DFT results

Task: estimate the DFT (r2SCAN) result for Na4SO5 in C2/c.
Answer: volume 12 Å^3/atom

Q: What does r²SCAN+rVV10 give for SnSrSe2 in P2_1/c?
A: The volume is 29 Å^3/atom.

Task: estimate the optB86b-vdW result for OH2Br2Cl in P1.
Answer: volume 20 Å^3/atom

Q: What does DFT (r2SCAN) give for Pb13Au6Co8Th13 in R3?
A: The volume is 25 Å^3/atom.

Task: estimate the r²SCAN+U result for MnCs2O3 in C2.
Answer: volume 22 Å^3/atom

Task: estimate the DFT-PBE result for Y2CoAlO6 in P21/m.
Answer: volume 10 Å^3/atom

Task: estimate the DFT (r2SCAN) result for half-Heusler SnAuDy.
Answer: volume 25 Å^3/atom

Q: What does DFT (r2SCAN) give for Rb5I4Br in Amm2?
A: The volume is 53 Å^3/atom.

Task: estimate the r²SCAN+rVV10 result for ThMnI6 in R3.
Answer: volume 41 Å^3/atom

Task: estimate the DFT (r2SCAN) result for SnAgBa in P6_3/mmc.
Answer: volume 31 Å^3/atom

Task: estimate the r²SCAN+rVV10 result for NiRb2O2 in I4/mmm.
Answer: volume 22 Å^3/atom
When NiRb2O2 (I4/mmm) is measured, the volume is 22.82 Å³/atom (diffraction).

Q: What does DFT (r2SCAN) give for LiCrSe2 in Pnma?
A: The volume is 18 Å^3/atom.